Calculated properties

In experiments on CsI (Pm-3m), the shear modulus is 7.3 GPa (CsCl type), the Young's modulus is 18 GPa (cubic, 293 K, polycrystal average from single-crystal data), the Poisson's ratio is 0.254 (CsCl type, 295 K, Hill average of measured single-crystal constants, ultrasonic pulse), the C11 is 24.5 GPa (CsCl type, single crystal, 298 K) and the C12 is 6.61 GPa (CsCl type, single crystal, 298 K). When B2 cesium iodide is calculated with DFT (PBEsol), the shear modulus (isotropic average) is 7.91 GPa, the effective isotropic Young modulus Y is 19.7 GPa, the isotropic Poisson's ratio is 0.244, the second-order elastic constant C11 is 24.9 GPa, the second-order elastic constant C12 is 6.8 GPa and the second-order elastic constant C13 is 6.8 GPa.
Measurements on Fe3Ga (Fm-3m) find a = 5.812 Å. When D03 Fe3Ga (space group Fm-3m) is calculated with vdW-DF-cx, the lattice parameter a is 5.681 Å.